Computed values

Formula & Space group & System & Functional & Remark & Result & measured \\
\hline
Sn2GeS6 & R-3 & at 1 GPa & r2SCAN+rVV10 & - & change in volume -3.126 % & - \\
Al$_3$PSeS$_2$ & Cm & - & r2SCAN+rVV10 & doubtful & hole mass (harmonic mean over directions) 0.956 m_e & - \\
LuBiO$_4$ & P2$_1$/c & uniaxial strain ε = -0.5% along [001] & r²SCAN & - & computed smallest direct gap 1.193 eV & - \\
CsNa2PSe4 & I-42m & - & GGA-PBEsol & without LO-TO splitting & highest zone-center phonon frequency 417 cm⁻¹ & - \\
CBr2S4 & Pna21 & - & GW (G0W0@r2SCAN) & - & computed band gap 3.21 eV & - \\
FeNi$_5$Pd & Imm2 & - & MS-PBEl & - & net magnetic moment 0.99 μB per atom & - \\
LuNb2Al4 & I4/mmm & - & r²SCAN & - & density of states within about 0.2 eV of the Fermi level 0.425 states/eV per atom & - \\
Te & R$\bar{3}$ & under an applied pressure of 2 GPa & DFT-LDA & - & computed band gap 0.00 eV & Te (trigonal, P3121) at ambient pressure: band gap = 0.32 eV (quoted from earlier literature) \\
LaLuV$_2$O$_8$ & I$\bar{4}$m2 & -2.4% biaxial strain parallel to (100), zero out-of-plane strain & optB88-vdW & - & computed band gap 2.95 eV & - \\
CoAg4Cu3 & P3m1 & +0.75% biaxial strain in the (10-10) plane & r²SCAN & - & volume 14.6 Å³ per atom & - \\
Hf$_2$Ni$_3$Cu$_3$ & R32 & - & GGA-PBEsol & - & volume 13.2 Å³ per atom & - \\
RbTlLi2Cd2Te4 & C222 & - & r²SCAN & - & formation energy -0.86 eV per atom & - \\